α-O$_7$P$_2$Sn$_2$; MACE-MPA-0 (machine-learned potential); volume 16.5 Å³ per atom [observed: O7P2Sn2 (P-1): volume = 15.01 Å³/atom (93 K, diffraction)]
tetragonal C$_2$In$_2$Ti$_3$Zr$_3$ (P$\bar{4}$m2, #115), biaxially strained by +0.75% in the (001) plane; GGA-PBE; calculated band gap 0.00 eV
Mo (Fm-3m); PW91; density of states within about 0.2 eV of the Fermi level 1.288 states/eV per atom; mean Fermi velocity 5.304 10⁵ m/s
orthorhombic Co$_2$Fe$_3$Ni (Cmmm, #65), biaxially strained by +3% in the (001) plane; GGA-PBE; density of states within about 0.2 eV of the Fermi level 1.150 states/eV per atom; spin polarisation near the Fermi level -73.78 %; largest spin moment on one atom 2.765 μB; energy relative to the unstrained cell 2.811 meV/atom; mean in-plane stress, positive in tension 1.023 GPa
hexagonal ordered AlSe$_{0.5}$S$_{0.5}$ (P$\bar{6}$m2, #187); PBE+D3(BJ); hole mass (harmonic mean over directions) 0.513 m_e; shear modulus (Hill average) 19.75 GPa; Young's modulus (Hill average) 49.32 GPa; elastic constant C11 102.3 GPa; elastic constant C12 27.66 GPa
zinc-blende AgCl, ε_[110] = +1%, uniaxial; PET-OMAD-S (machine-learned potential); energy relative to the unstrained cell 0.056 meV/atom; uniaxial stress, positive in tension 0.086 GPa
trigonal C$_2$Mo$_3$N$_4$Ti$_3$ (P3m1, #156); PET-MAD-S 1.6 (machine-learned potential); lowest optical phonon at the zone centre (negative if imaginary) 93.79 cm⁻¹
ordered MoS$_{1.5}$Se$_{0.5}$, isolated sheet, uniaxial strain of -1.5% parallel to the shortest primitive vector; GGA-PBE (remark: doubtful); ionization potential 5.52 eV
cubic Cl$_6$K$_2$Sn (Fm$\bar{3}$m, #225); r²SCAN; lattice constant a 10.02 Å; density 2.704 g/cm³; mean distance to the nearest neighbour 2.687 Å [observed: a = 9.98 Å (K2PtCl6 type), density = 2.71 g/cm³ (cubic)]
CuAu-ordered GaAs$_{0.5}$Sb$_{0.5}$ (P$\bar{4}$m2, #115), +3% (001) biaxial strain, out-of-plane dimension fixed; PET-OMat-S (machine-learned potential); energy relative to the unstrained cell 16.18 meV/atom; mean in-plane stress, positive in tension 2.988 GPa
orthorhombic Ga$_2$InN$_3$ (Immm, #71); SevenNet-0+D3(BJ) (machine-learned potential) (remark: without LO-TO splitting); top optical phonon 531 cm⁻¹
trigonal S$_5$SeSn$_3$ (P3m1, #156), P = 0.5 GPa; PBE+D3(BJ); volume 22.6 Å³ per atom
zinc-blende CdO, biaxially strained by +0.75% in the (001) plane; PET-OMat-S (machine-learned potential); lowest optical phonon at the zone centre (negative if imaginary) 307.1 cm⁻¹
cubic ordered Mg$_{0.75}$Zn$_{0.25}$O (Pm$\bar{3}$m, #221), +0.75% shear deformation between [001] and [110]; revPBE+U+D4; mean electron mass 0.28 electron masses
Pt3Zn3Ga2 (Pmm2); GGA-PBEsol; density of states within about 0.2 eV of the Fermi level 0.327 states/eV per atom
Bi$_2$InSbTe$_6$, isolated sheet, biaxial strain ε$_∥$ = +0.5%; GGA-PBE; mean distance to the nearest neighbour 3.042 Å; height between the outermost atoms 7.411 Å; shortest distance from Sb to its first shell of neighbours 2.960 Å; longest distance from Sb to its first shell of neighbours 3.251 Å